First-principles data

Task: estimate the LAK result for orthorhombic SrPbTi₂O₆ [Pmm2] (remark: doubtful: it includes the strain energy of another functional's geometry).
Answer: ΔHf -3.07 eV/atom

Task: estimate the PET-MAD-S 1.6 (machine-learned potential) result for cubic Fr₄ClBr₃ [Pm3̄m] (remark: without LO-TO splitting).
Answer: highest phonon wavenumber at q = 0 (without LO–TO splitting) 55 1/cm

Q: What does r2SCAN+D3(BJ)-ATM give for monoclinic TiMoSi₄ [C2/m]?
A: The ΔHf is -0.45 eV/atom.

Q: What does rMS-RPBEl give for monoclinic CdHgZnTe₃ [Cm]?
A: The computed band gap is 0.38 eV.

Task: estimate the mBEEF result for delta′-niobium nitride [P6₃/mmc] ((112̄0) in-plane biaxial strain of +1%).
Answer: atomic volume 10.6 Å³ per atom
Measurements on unstrained NbN (P63/mmc) find a volume of 10.55 Å³/atom (diffraction).

Task: estimate the HSE06 result for Mg2Cd3S4Te [R3m] (on the lattice of Mg2Zn3S4Te).
Answer: computed band gap 1.43 eV

Task: estimate the HSE06 result for W4SeTe7 [Cm] (+0.8% uniaxial strain along [001]).
Answer: computed band gap 1.17 eV

Q: What does WC give for tetragonal CuTl₃Sb₂Te₂ [P4̄m2]?
A: The electronic density of states near the Fermi level (within about 0.2 eV) is 0.170 states/eV per atom.

Task: estimate the GGA-PBEsol result for orthorhombic Ba₄ZrSnO₈ [Cmmm].
Answer: aggregate shear-wave velocity VS 2.999 km/s and Debye temperature from elastic constants 391.7 K

Task: estimate the r²SCAN result for trigonal BaCu₂GeS₄ [P3₁21] ((0001) in-plane biaxial strain of +0.8%).
Answer: unit-cell parameter a 6.276 angstrom, lattice constant c 15.37 angstrom, crystal density 4.421 g cm⁻³, mean nearest-neighbour distance 2.384 angstrom, shortest Ba–neighbor distance in the first coordination shell 3.160 angstrom and d_max from Ba to its first coordination shell 4.017 angstrom
Experiment gives unstrained BaCu2GeS4 (P3121) a = 6.209 Å (single crystal, 296 K, single-crystal X-ray diffraction). Experiment gives unstrained BaCu2GeS4 (trigonal) a density of 4.432 g/cm³ (single crystal, calculated from X-ray cell).

Q: What does LDA give for cubic TiAgCu₄ [F4̄3m]?
A: The electronic density of states near the Fermi level (within about 0.2 eV) is 0.684 states/eV per atom.

Task: estimate the GFN1-xTB (tight binding) result for tetragonal In₃P₂As [I4̄m2].
Answer: stiffness matrix element C44 26.13 GPa, Poisson's ratio (Hill) 0.349, theoretical Vickers hardness (Hv, empirical model) 3.150 GPa, vL (polycrystal) 4.277 km/s, aggregate shear-wave velocity VS 2.058 km/s and Debye temperature from elastic constants 229.5 K